DFT results

| Formula | Symmetry | Case | measured | Functional | Remark | Result |
|---|---|---|---|---|---|---|
| ordered Cd0.5Zn0.5S | P-4m2 | - | - | PBEsol | - | static permittivity 9.6 |
| LiPtAuGa | F-43m | - | - | PET-OMAD-S (machine-learned potential) | - | volume 14.9 Å³ per atom |
| BaSrPb2O6 | Imm2 | - | - | HSE06@PBE | - | computed band gap 0.80 eV |
| stannite-type Cu2CdSiTe4 | - | - | - | PBEsol | - | energy of formation -0.11 eV per atom |
| BaSrSbCl | P4/mmm | - | - | PBEsol | - | shear modulus (Hill average) 17.61 GPa; Young's modulus (Hill average) 44.43 GPa; elastic constant C11 53.09 GPa; elastic constant C12 30.05 GPa; elastic constant C13 6.55 GPa; elastic constant C33 87.44 GPa |
| beta-Si3N4 | P63/m | started as P63 | volume = 10.42 Å³/atom (diffraction) | PBEsol | - | volume 10.5 Å³ per atom |
| Na2MnNiO4 | I-4m2 | -2.4% biaxial strain in the (100) plane | - | PBEsol | - | net moment 0.42 μB per atom |
| Ga2Al2BP5 | R3m | -4.5% uniaxial strain along [11-20], other dimensions held | - | r2SCAN | doubtful | mean electron mass 0.40 electron masses |
| FeF2 | P42/mnm | - | ordered moment = 4.05 μB (for Fe, at a low temperature) | PBE | - | density of states within about 0.2 eV of the Fermi level 0.470 states/eV per atom; spin polarisation near the Fermi level -100 %; largest spin moment on one atom 3.430 μB |
| ordered Ta0.5Nb0.5P | Pmm2 | +3.6% shear strain between [001] and [010] | - | PBE | - | density of states within about 0.2 eV of the Fermi level 0.184 states/eV per atom |
| TaZn3 | Pm-3m | - | - | PBEsol | without LO-TO splitting | top optical phonon 222 cm⁻¹ |
| Ag3CuIn8 | C222 | - | - | PBE | - | volume 22.6 Å³ per atom |